First-principles data

| Crystal | Space group | System | Method | Result | lab value |
|---|---|---|---|---|---|
| Sr2SnTiO6 | I4/m | - | PBEsol | lowest optical phonon at the zone centre (negative if imaginary) -40.75 cm⁻¹ | - |
| InGaAsSb | P3m1 | - | PBE | elastic constant C44 21.35 GPa | - |
| copper | Fm-3m, No. 225 | - | LDA | volume 11 Å³/atom | volume = 11.81 Å³/atom (diffraction) |
| CdZn2S3 | P3m1, No. 156 | ε_biax = +0.8% in the (0001) plane | PBEsol | strain normal to the (0001) plane -0.572 % | - |
| Cu5AgSn2 | Pmm2, No. 25 | with the lattice vectors of Cu5NiSn2 | BLYP | density of states at the Fermi level 0.265 states/eV per atom | - |
| Ba2ZrSnO6 | P4/mmm | - | PET-OMat-S+D3(BJ) (machine-learned potential) | lowest optical phonon at the zone centre (negative if imaginary) 87.93 cm⁻¹ | - |
| Ga3AlO6 | Cm | -1% biaxial strain in the (010) plane | MACE-MPA-0+D3(BJ) (machine-learned potential) | energy relative to the unstrained cell 2.362 meV/atom; mean in-plane stress, positive in tension -3.714 GPa | - |
| Ga3AlAs4 | Pm | +3% shear strain between [001] and [100] | SCAN | hole mass (harmonic mean over directions) 0.125 m_e | - |
| Ti2W3CN4 | P3m1, No. 156 | - | PBEsol | energy of formation -0.9 eV/atom | - |
| half-Heusler yttrium palladium bismuthide | - | - | BLYP | longitudinal speed of sound in a polycrystal 3.684 km/s; transverse speed of sound in a polycrystal 1.938 km/s; elastic Debye temperature 215.7 K | - |
| LaVGe4 | F222, No. 22 | - | WC | computed band gap 0.0 eV | - |
| 2H-SiGe | - | - | optB88-vdW | volume 22 Å³/atom | - |